Computed values

## MnBiSe3 in C2/m, No. 12
r2SCAN meta-GGA results
remark: doubtful: it includes the strain energy of another functional's geometry
formation energy from the elements: -0.43 eV per atom

## SnCdO3 in R32, No. 155, -1.5% (0001) biaxial strain
GGA-PBEsol results
remark: doubtful
direction-averaged hole mass mh (harmonic mean): 1.440 m_e

## Pb2TiSnO6 in Pmm2, -1.5% biaxial strain in the (100) plane
GGA-PBE results
average electron effective mass: 0.61 m_e

## W2S3Se, sheet, +3% uniaxial strain along a shortest lattice vector
HSE06@PBE results
theoretical Eg^dir: 2.337 eV

## rock-salt LiCl in Fm-3m, No. 225, ε_biax = +2% in the (110) plane, all other strains zero
PBE0 results
theoretical Eg^dir: 8.405 eV
expt.: unstrained LiCl (Fm-3m): band gap = 9.4 eV

## MnTiPb2O6 in P4/mmm, No. 123, uniaxial strain ∥ [110]: -2.4%, transverse dimensions constant
CHGNet 0.3.0 (machine-learned potential) results
energy difference ΔE with respect to the unstrained lattice: 5.292 meV per atom
uniaxial stress (+ tensile, − compressive): -5.955 GPa

## Hg2SeS in P-4m2, -1.2% biaxial strain in the (100) plane
DFT-LDA results
remark: without LO-TO splitting
ω_max(Γ): 243 cm⁻¹

## VTa3O8 in P2/m, No. 10, +2% (001) biaxial strain
GGA-PBE results
remark: doubtful
energy difference ΔE with respect to the unstrained lattice: 6.653 meV per atom

## NbTiSn2O6 in P4/mmm, No. 123
GGA-PBEsol results
remark: doubtful
largest local magnetic moment (spin contribution): 0.144 μ_B

## V2Tl2MnO8 in P4bm, No. 100
PBE+U results
largest local magnetic moment (spin contribution): 2.790 μ_B

## cubic WO3, uniaxial strain ∥ [001]: -4.5%, transverse dimensions constant
GW (G0W0@PBE) results
theoretical Eg^dir: 2.063 eV
expt.: unstrained WO3 (P21/c): smallest direct gap = 3.5 eV (direct optical gap, photoelectrochemical)

## PdNi in R-3m, No. 166
DFT-LDA results
magnetic moment per atom: 0.46 Bohr magnetons per atom

## cubic perovskite NbKO3, -1.6% uniaxial deformation along [111]
GGA-PBE results
average volume per atom: 12.9 Å³/atom
expt.: unstrained NbKO3 (P4mm): volume = 12.98 Å³/atom (diffraction)

## Zr5HfN6 in C2/m, No. 12, +1% uniaxial deformation along [001]
PET-MAD-S 1.6 (machine-learned potential) results
average volume per atom: 12.1 Å³/atom

## CaH2O2, sheet
PBEsol+U results
average electron effective mass: 0.74 m_e

## ReMo2S5Se, sheet
GGA-PBEsol results
remark: doubtful
work function: 4.38 eV

## pyrite-type ZnSe2
GGA-PBE results
average volume per atom: 21.5 Å³/atom

## VTiC2 in P4/mmm, No. 123
PW91 results
formation energy from the elements: -0.68 eV per atom

## Sr2TiRuO6 in I4/m
GGA-PBEsol results
formation energy from the elements: -2.62 eV per atom

## ordered W0.5Mo0.5S2 in Pm, No. 6, +2.25% (001) biaxial strain
rev-vdW-DF2 results
theoretical band gap: 0.64 eV
expt.: unstrained W0.5Mo0.5S2 (alloy, P63/mmc): band gap = 1.4 eV (photoluminescence at ambient conditions)

## YPdSn in F-43m
r2SCAN meta-GGA results
remark: without LO-TO splitting
ω_max(Γ): 166 cm⁻¹

## pseudobrookite-type Ti2MgO5, strained +6.75% in shear between [010] and [001]
DFT-LDA results
theoretical Eg^dir: 2.799 eV
expt.: unstrained Ti2MgO5 (Cmcm): band gap = 3.6 eV (298 K)

## Ti3GeO8 in Pm, -1% uniaxial strain along [010]
GGA-PBEsol results
d_max from Ge to its first coordination shell: 1.899 angstrom
⟨ε⊥⟩: 0.123 %

## CdO in P4/nmm, No. 129, at the lattice parameters of SnO
r2SCAN+rVV10 results
theoretical band gap: 0.00 eV
expt.: unstrained CdO (phase not stated): band gap = 0.84 eV (indirect)

## B2 AlRh in Pm-3m, No. 221
GGA-PBE results
average DOS within approximately ±0.2 eV of the Fermi level: 0.273 states/eV per atom
mean Fermi velocity ⟨vF⟩: 5.041 10⁵ m/s

## Pt5Mn2ScB2 in P4/mbm, No. 127
GGA-PBE results
lattice parameter a: 9.265 angstrom
length of lattice vector c: 3.337 angstrom

## Zr2S3Se, sheet
GGA-PBE results
theoretical band gap: 0.83 eV

## MnSr2O3Cl in P4/nmm, No. 129, in the ferromagnetic phase
GGA-PBEsol results
lattice parameter a: 3.862 angstrom
length of lattice vector c: 14.40 angstrom
mass density: 4.851 g/cm^3
mean nearest-neighbour distance: 2.247 angstrom
expt.: MnSr2O3Cl (P4/nmm): a = 3.845, c = 14.771 Å (diffraction)

## ZnIn2SiO6 in P-6m2
MACE-MPA-0 (machine-learned potential) results
K0: 85 GPa

## InAuSSe in P3m1, No. 156
DFT-LDA results
average DOS within approximately ±0.2 eV of the Fermi level: 0.158 states/eV per atom
mean Fermi velocity ⟨vF⟩: 2.993 10⁵ m/s

## ordered Ge0.125Si0.875 in Pmm2, No. 25, external pressure of 2 GPa
HSE06 hybrid DFT results
theoretical Eg^dir: 1.212 eV

## GaAg3 in Pm-3m, No. 221
r2SCAN meta-GGA results
average volume per atom: 16.9 Å³/atom